Simulation summary

## Ba₂AuAs (R3̄m)
PET-OMat-S (machine-learned potential) results
Voigt–Reuss–Hill shear modulus: 13.21 GPa
Hill-averaged Young's modulus: 33.10 GPa
ΔE relative to Fm3̄m: 23.33 meV per atom
Poisson's ratio (Hill): 0.253
longitudinal sound velocity v_l (polycrystalline): 2.630 km s⁻¹
transverse sound velocity v_t of the polycrystalline aggregate: 1.513 km s⁻¹

## orthorhombic NiSi (Pnma), +2% uniaxial strain along [100], other dimensions held
DFT-PBEsol results
softest optical mode frequency at q = 0 (negative if unstable): 156.8 cm^-1

## ordered Sr₀.₅Ca₀.₅NbB₄ (Immm)
PET-OMat-S (machine-learned potential) results
softest optical mode frequency at q = 0 (negative if unstable): 150.3 cm^-1

## fct CoPt, -2.4% uniaxial strain along [110]
BLYP results
net magnetic moment μ: 1.14 μB/atom
measured: unstrained CoPt (P4/mmm): net moment = 1.2 μB/atom